DFT results

| Crystal | Symmetry | Theory | Volume per atom [Å³/atom] | experimental value |
|---|---|---|---|---|
| Ba16CuAl6TaSb8S40 | P1 | HSEsol | 26.3 | - |
| KFe5Si2O12 | C2 | r2SCAN+U | 12.9 | - |
| Hf4TiC4N | C2/m | r²SCAN | 11.9 | - |
| silicon disulfide | C2/c | r²SCAN | 28.2 | SiS2 (I-42d): volume 21.34 Å³/atom (diffraction) |
| SiPoO4 | I4_1/amd | r²SCAN | 12.4 | - |
| RbKCu2Te2 | Cm | r²SCAN | 31.4 | - |
| CaY6ThON7 | P4/mmm | r2SCAN+rVV10 | 14.9 | - |
| NaGaSiO4 | P6_3 | r²SCAN | 12.9 | - |
| CdIn10SnTe12Se6 | P1 | r2SCAN+rVV10 | 33.8 | - |
| RuOF2 | Cmmm | r²SCAN | 15.6 | - |
| LiSn2Te3 | Immm | r2SCAN+rVV10 | 28.8 | - |
| gray antimony (Sb) | - | r2SCAN+rVV10 | 30.7 | volume 30.14 Å³/atom (diffraction) |
| BiMg2HgAl5Te9 | P1 | r2SCAN+rVV10 | 32.2 | - |
| Ba3Nb2VO9 | P-3m1 | r²SCAN | 13.6 | - |
| CaMgCl4 | I41/a | r2SCAN+rVV10 | 23.7 | - |
| Ca3TeSe2 | P6_3/mmc | r2SCAN+rVV10 | 27.8 | - |
| Ca2MgSc2HfO8 | P2_1/c | r²SCAN | 11.7 | - |
| NdHoSiO4Te | Pbcm | r²SCAN | 15.2 | - |
| Mo4Co3 | P6/mmm | r²SCAN | 13.4 | - |
| TiV2MoO10 | P2_1 | r2SCAN+U | 15.3 | - |
| NaCuTe | I4_1md | r²SCAN | 24.5 | NaCuTe (P4/nmm): volume 22.73 Å³/atom (diffraction) |
| Ag8CuMg15Ga7SnS32 | P1 | HSEsol | 21.7 | - |
| Mg5Cd24SnSe30 | P1 | HSEsol | 27.8 | - |
| HfGe2O6 | P-31m | r²SCAN | 10.3 | - |